{"formula": "pyrochlore ytterbium titanate", "xc": "r²SCAN+rVV10, corrected for spin-orbit coupling", "enthalpy of formation [eV/atom]": -3.54}
{"formula": "CrC6O6", "sg": "Pnma", "xc": "BLYP", "remark": "it relaxed far from the starting structure", "a-axis length [Å]": 18.226, "cell length b [Å]": 15.785, "cell parameter along the c axis [Å]": 9.499, "experiment": "a = 11.474, b = 10.894, c = 6.189 Å (11 K, diffraction, on the paper's own axes)"}
{"formula": "chalcocyanite (copper sulfate)", "xc": "rev-vdW-DF2", "cell volume per atom [Å³ per atom]": 11.5, "experiment": "volume 11.30 Å³/atom (diffraction)"}
{"formula": "tetragonal ClMoNa3O4", "sg": "No. 129", "xc": "r²SCAN0", "cell volume per atom [Å³ per atom]": 16.2, "experiment": "volume 16.66 Å³/atom (296 K, diffraction)"}
{"formula": "chalcopyrite zinc tin arsenide", "sg": "No. 122", "xc": "vdW-DF3-opt2", "longitudinal sound velocity [km/s]": 4.25, "transverse sound speed c_T [km/s]": 2.39, "Debye temp. [K]": 266, "experiment": "transverse speed of sound 2.49 km/s, Debye temperature 271.1 K (extrapolated to 0 K)"}
{"formula": "B4C", "sg": "Cm", "xc": "vdW-DF3-opt2", "shear modulus (isotropic average) [GPa]": 199, "E (polycrystalline average) [GPa]": 468, "isotropic Poisson's ratio": 0.177, "experiment": "B4C (R-3m): shear modulus 191 GPa (typical polycrystalline ceramic, density 2.52 g/cm3), Young's modulus 450 GPa, Poisson's ratio 0.187 (ceramic, 298 K, hot-pressed, 97% purity, about 99% dense, unstressed, ultrasonic pulse-echo)"}
{"formula": "CdCl2-type nickel iodide", "sg": "No. 166", "xc": "BEEF-vdW", "enthalpy of formation [eV/atom]": -0.14, "experiment": "formation enthalpy -22.4 kcal/mol (298 K)"}
{"formula": "rutile CrO2", "sg": "P42/mnm", "xc": "HSEsol", "cell volume per atom [Å³ per atom]": 9.1, "experiment": "volume 9.50 Å³/atom (diffraction)"}
{"formula": "B2 IrY", "xc": "rVV10", "net magnetization [μB/atom]": 0.00}
{"formula": "hexagonal CrH", "sg": "P63/mmc", "xc": "AM05", "K_0 [GPa]": 270, "experiment": "bulk modulus 248 GPa (298 K, DAC XRD compression)"}
{"formula": "monoclinic barium pentatitanate (BaTi5O11)", "sg": "No. 14", "xc": "DFT (PBEsol)", "calculated E_g [eV]": 2.71}
{"formula": "cubic chromium nitride", "xc": "r²SCAN+D4", "cell volume per atom [Å³ per atom]": 8.8, "experiment": "volume 8.92 Å³/atom (diffraction)"}